Task: estimate the DFT (PBEsol) result for BaPbLu4O8 (Amm2) ((001) in-plane biaxial strain of -3%).
Answer: calculated smallest valence-to-conduction band gap at the same k-point 2.879 eV

Q: What does M06-SX give for Be2SnSiP4 (I-4) ((001) in-plane biaxial strain of +2%)?
A: The calculated smallest valence-to-conduction band gap at the same k-point is 1.927 eV.

Task: estimate the HSE06 hybrid DFT result for Pb3SeTe2 (P-3m1).
Answer: calculated smallest valence-to-conduction band gap at the same k-point 0.950 eV

Task: estimate the HSE06 hybrid DFT result for Ba2ZrSnO6 (P4/mmm).
Answer: calculated smallest valence-to-conduction band gap at the same k-point 4.369 eV
As measured, BaZr0.5Sn0.5O3 (alloy, Pm-3m) has a band gap of 4.2 eV (UV-vis diffuse reflectance at room temperature).

Task: estimate the HSEsol+SOC result for MgZn3Te4 (Pm).
Answer: calculated smallest valence-to-conduction band gap at the same k-point 1.858 eV
When MgZn3Te4 (alloy, F-43m) is measured, the band gap is 2.4 eV (UV-vis-NIR transmittance).

Q: What does revTPSS give for tetragonal SrHfO3 (I4/mcm) (+1.5% biaxial strain in the (110) plane)?
A: The calculated smallest valence-to-conduction band gap at the same k-point is 4.093 eV.
Measurements on SrHfO3 (Pnma) find a band gap of 6.1 eV (film, spectroscopic ellipsometry).

Q: What does HSE06 hybrid DFT give for Ra2SrWO6 (C2/m)?
A: The calculated smallest valence-to-conduction band gap at the same k-point is 4.298 eV.

Task: estimate the vdW-DF result for GaAlNP (Cc).
Answer: calculated smallest valence-to-conduction band gap at the same k-point 1.659 eV